First-principles data

Q: What does DD-r²SCANH with spin-orbit coupling give for Y₃GaO₆ (Cmc2₁, No. 36)?
A: The theoretical band gap is 6.59 eV.
When it is measured, the band gap is 5.49 eV (powder, UV-visible absorption).

Q: What does G0W0 with spin-orbit coupling give for ZnSiAsP (I2₁2₁2₁, No. 24)?
A: The theoretical band gap is 1.92 eV.

Task: estimate the r²SCANh result for HfMoSb₄ (Cm, No. 8).
Answer: theoretical band gap 0.08 eV

Q: What does r²SCAN+rVV10 give for RaSc₂O₂ (I4/mmm, No. 139)?
A: The theoretical band gap is 0.00 eV.

Task: estimate the DD-RSH-CAM with spin-orbit coupling result for HfWO₄ (P-1, No. 2).
Answer: theoretical band gap 1.84 eV

Task: estimate the hybrid DFT (HSE06) result for Sb2O3 (Fd-3m).
Answer: theoretical band gap 4.34 eV
In experiments on it, the optical gap is 4.0 eV (roughly, for indirect transitions, at an unstated temperature, by optical measurements).

Q: What does DD-r²SCANH with spin-orbit coupling give for stannite-type Cu₂ZnSiTe₄?
A: The theoretical band gap is 0.78 eV.
As measured, Cu2ZnSiTe4 (I-42m) has a band gap of 1.47 eV (stannite, 300 K, direct).

Q: What does DFT (r2SCAN) give for WNiP₂ (P6₃/mmc, No. 194)?
A: The theoretical band gap is 0.00 eV.

Q: What does hybrid DFT (HSE06) give for HgCd₃Te₄ (I-42m, No. 121)?
A: The theoretical band gap is 1.14 eV.
In experiments on Cd0.75Hg0.25Te (alloy, F-43m), the optical gap is 1.15 eV (film, electrodeposited as x = 0.72, annealed at 300 C with Hg loss, optical absorption).

Task: estimate the hybrid DFT (HSE06) result for Na₂Sb₄O₁₁ (R-3c, No. 167).
Answer: theoretical band gap 2.84 eV

Q: What does hybrid DFT (HSE06) give for CaMnGe2O6 (C2/c)?
A: The theoretical band gap is 2.84 eV.
In the lab, it shows a band gap of 3.44 eV (powder, diffuse reflectance).

Q: What does hybrid DFT (HSE06) give for AsS₂ (C2/m, No. 12)?
A: The theoretical band gap is 1.63 eV.

Task: estimate the hybrid DFT (HSE06) result for BaCuTe₂ (P2₁/c, No. 14).
Answer: theoretical band gap 0.00 eV

Q: What does hybrid DFT (HSE06) give for K₄ZrS₄ (P4₂/nmc, No. 137)?
A: The theoretical band gap is 4.32 eV.

Task: estimate the DFT (r2SCAN) result for Ag₆HgIn (Amm2, No. 38).
Answer: theoretical band gap 0.00 eV

Task: estimate the G0W0 with spin-orbit coupling result for lead-tin yellow type I (Pb₂SnO₄) (P4₂/mbc, No. 135).
Answer: theoretical band gap 3.63 eV